{"compound": "cubic Hf3ZrCN3", "space_group": "Pm-3m, #221", "system": "(110) plane strained biaxially by +0.8%", "method": "PET-OMat-S (machine-learned potential)", "energy relative to the unstrained cell [meV/atom]": 2.308, "mean in-plane stress, positive in tension [GPa]": 3.801}
{"compound": "antiperovskite Y3AlC", "method": "PBEsol", "volume [Å³/atom]": 22.6}
{"compound": "trigonal In2GaAs2Sb", "space_group": "P-3m1, #164", "method": "HISS+SOC", "density of states within about 0.2 eV of the Fermi level [states/eV per atom]": 0.408}
{"compound": "tetragonal cadmium monosulfide", "space_group": "P42/mnm, #136", "system": "[110] axis strained by -3.6%, remaining dimensions unchanged", "experiment": "unstrained CdS (P63mc): band gap 2.42 eV", "method": "TASK", "computed band gap [eV]": 2.85}
{"compound": "YNiSi2", "space_group": "Amm2", "method": "HSE06", "remark": "without LO-TO splitting", "top optical phonon [cm-1]": 543}
{"compound": "orthorhombic chromium boride Cr3B4", "space_group": "Immm, #71", "method": "PBEsol", "lowest optical phonon at the zone centre (negative if imaginary) [cm⁻¹]": 190.8}
{"compound": "tetragonal hafnium(IV) silicate", "space_group": "I41/amd, #141", "system": "(001) plane strained biaxially by -3%", "experiment": "unstrained HfSiO4 (amorphous): band gap 6.0 eV", "method": "HSE06", "computed band gap [eV]": 7.33}
{"compound": "ZrTi5Sn2", "space_group": "I4/mmm", "method": "PBEsol", "energy of formation [eV/atom]": -0.32}
{"compound": "tetragonal CdIn2SiAs4", "space_group": "I-42m, #121", "method": "LDA", "energy of formation [eV/atom]": -0.15}
{"compound": "rhombohedral CaNi2Al intermetallic", "space_group": "R-3m, #166", "system": "at the lattice parameters of CaNi2Ga", "method": "MS1", "density of states within about 0.2 eV of the Fermi level [states/eV per atom]": 0.570, "mean Fermi velocity [10⁵ m/s]": 4.779}
{"compound": "ZnCd3Se4", "space_group": "P-43m", "method": "r²SCAN", "mean lattice thermal conductivity at 300 K [W/(m K)]": 5.729, "mean lattice thermal conductivity at 300 K with a single isotope of each element [W/(m K)]": 5.847}
{"compound": "monoclinic CsH2N", "space_group": "P21/m, #11", "method": "r²SCAN", "remark": "without LO-TO splitting", "top optical phonon [cm-1]": 3439}
{"compound": "trigonal barium indium hydride BaIn2H2", "space_group": "P-3m1, #164", "method": "r²SCAN", "density of states within about 0.2 eV of the Fermi level [states/eV per atom]": 0.043}
{"compound": "InGaAl2N4", "space_group": "R-3m", "system": "at 20 GPa", "method": "LDA", "computed smallest direct gap [eV]": 2.864}
{"compound": "monoclinic Pb2ZnO2Br2", "space_group": "C2/m, #12", "method": "HSE06", "computed smallest direct gap [eV]": 3.375}
{"compound": "tetragonal barium palladium phosphide BaPd2P2", "space_group": "P4/mmm, #123", "system": "at the lattice parameters of CaPd2P2", "method": "HSE03+SOC", "density of states within about 0.2 eV of the Fermi level [states/eV per atom]": 0.268}
{"compound": "monoclinic ordered Sb2Se2Te0.5S0.5", "space_group": "P2/m, #10", "system": "(001) plane strained biaxially by -0.5%", "method": "rVV10", "volume [Å³/atom]": 28.5}
{"compound": "rhombohedral Ir4Se3SF4", "space_group": "R3m, #160", "method": "r2SCAN+D3(BJ)", "computed band gap [eV]": 1.40}
{"compound": "orthorhombic ordered LaCuAl2.5Ga0.5", "space_group": "Amm2, #38", "method": "optB88-vdW", "remark": "doubtful: it includes the strain energy of another functional's geometry", "energy of mixing from LaCuGa3 and LaCuAl3 in the I4mm structure [meV/atom]": -19.16}
{"compound": "trigonal hafnium tin sulfide HfSnS4", "space_group": "P-3m1, #164", "system": "(0001) plane strained biaxially by +1%", "method": "HSE06+D3(BJ)", "computed smallest direct gap [eV]": 2.611}
{"compound": "rhombohedral Rb2SnTeO6", "space_group": "R3, #146", "method": "PBEsol", "bulk modulus [GPa]": 62}
{"compound": "orthorhombic calcium palladium oxide Ca2PdO4", "space_group": "Cmmm, #65", "method": "PBEsol", "energy of formation [eV/atom]": -2.03}
{"compound": "Li2CuSbS4", "space_group": "I-4", "method": "r²SCAN", "computed band gap [eV]": 1.24}
{"compound": "cubic MnAl4 intermetallic", "space_group": "Im-3m, #229", "method": "LDA", "density of states within about 0.4 eV of the Fermi level [states/eV per atom]": 0.639, "largest spin moment on one atom [μB]": 0.736}